First-principles data

At the PBEsol level, a substitutional tellurium impurity at the antimony site (next to 4 Al) in GaAl4Sb5 (space group Imm2) (10% Te) shows a calculated largest energy gap near the Fermi level of 0.756 eV and a calculated E_gap (HOMO-LUMO) of 0.000 eV. Experimentally, Al0.8Ga0.2Sb (alloy, F-43m) has a band gap of 1.49 eV (300 K, cast ingot, p-type 8.6e17 to 2.8e18 cm-3, optical).
At the r2SCAN level, molybdenum monoarsenide (MoAs) (space group P63/mmc) shows a density of states N(E) averaged over approximately E_F ± 0.4 eV of 0.462 states/eV per atom.
At the PBEsol level, a substitutional phosphorus impurity at the silicon site (next to 3 Si and 1 Sn) in SnSi3 (space group R3m) (under +3% of biaxial strain in the (0001) plane ({111} on the underlying cubic axes), 1 in 21) (remark: doubtful) shows a total spin moment per cell of 0.448 μ_B and a largest local magnetic moment (spin contribution) of 0.017 μ_B.
According to PBE, Zn3Si2GeN6(10-10) surface (space group P31m) (14.0 Å film) has a mean nearest-neighbour distance of 1.798 Å, a geometric slab thickness excluding atomic radii of 13.05 Å and a min. internuclear distance of 1.641 Å.
According to LDA, Ga2AlP3(11-20) surface (space group P3m1) (7.8 Å film) has a conduction band minimum below the vacuum level of 4.45 eV.
According to PBE+rVV10L, Sr2HfRuO6 (space group I4/m) has a net spin moment of 0.20 μB per atom.
At the PBEsol level, CdMnTi2O6 (space group Pc) (remark: not the ground state) shows an a of 5.192 Å, a b-axis length of 5.354 Å and a unit-cell edge length c of 9.184 Å.
According to LDA, a sheet of PbSnS2 (space group P21/m) (3 layers) has a directionally averaged hole effective mass (harmonic mean) of 0.453 m_e.
At the PBEsol level, ScAlN2 (space group P-3m1) shows an a of 3.020 Å and a unit-cell edge length c of 14.80 Å.
At the r2SCAN level, MgMn6SnGe5 (space group P-6m2) shows a density of states N(E) averaged over approximately E_F ± 0.4 eV of 0.450 states/eV per atom, a spin polarization near E_F of -6.27 %, a largest local magnetic moment (spin contribution) of 2.671 μ_B and an excess enthalpy over a mechanical mixture of P6/mmm MgMn6Sn6 and P6/mmm MgMn6Ge6 of 26.48 meV/atom.
According to MACE-MPA-0 (machine-learned potential), TiTaGeSi3 (space group C2) has an isotropic shear modulus μ (Hill approximation) of 121.6 GPa and a Hill-averaged Young's modulus of 298.5 GPa.
According to LDA, Hg2SSe(11-20) surface (space group P3m1) (4.3 Å film) has a conduction band minimum below the vacuum level of 4.33 eV.
According to PBEsol+D3(BJ), a nanosheet of BiSbTe3 (space group R3m) (1 layer) (remark: doubtful) has a conduction band minimum below the vacuum level of 4.38 eV.
According to r²SCAN+rVV10, SnGeBi4S8 (space group C2/m) has a calculated direct gap E_g,dir of 0.810 eV.
At the MACE-MPA-0+D3(BJ) (machine-learned potential) level, Ga2Al2SiO8 (space group C2/m) shows a minimum optical phonon frequency ω_min at the Γ point (imaginary modes negative) of 159.7 cm⁻¹.
According to MACE-MPA-0 (machine-learned potential), a neutral nitrogen interstitial in InGaN2 (space group P3m1) (36-atom cell, from the pure elements) has a formation energy of 2.36 eV.
According to BLYP+D3(BJ), zinc-blende ZnSe(110) surface (space group F-43m) (12.0 Å film) has a conduction band minimum below the vacuum level of 3.73 eV. In the lab, it shows an electron affinity of 4.12 eV ((110) face, photoemission ionisation energy minus band gap).
According to PBEsol, SnGeTe2(010) surface (space group Cm) (4.3 Å film) has a conduction band minimum below the vacuum level of 3.95 eV.
According to PBE, the neutral gold vacancy in LaAuAl3 (space group I4mm) (25-atom cell, from the pure elements) (remark: doubtful: it includes the strain energy of another functional's geometry) has a formation energy of 2.14 eV.
According to rSCAN, Li4Hf2MoWO12 (space group C2) (remark: doubtful: it includes the strain energy of another functional's geometry) has an enthalpy of formation of -2.67 eV per atom.
At the r²SCAN+D3(BJ)-ATM level, rhombohedral Bi (space group R-3m) shows an atomic volume of 35.8 Å³ per atom. As measured, Bi (R-3m) has a volume of 35.07 Å³/atom (78 K, diffraction).
According to optB86b-vdW, the (100) surface of Cd4ZnS3Se2 (space group Imm2) (6.2 Å film) has an ionization potential (IP) of 5.94 eV.
According to PBE, MoAg (space group P21/m) has a density of states N(E) averaged over approximately E_F ± 0.4 eV of 0.564 states/eV per atom.
At the PBEsol level, the (11-20) surface of In2Ga3As5 (space group R3m) (6.2 Å film) shows a mean nearest-neighbour distance of 2.480 Å, a geometric slab thickness excluding atomic radii of 4.836 Å and a min. internuclear distance of 2.425 Å.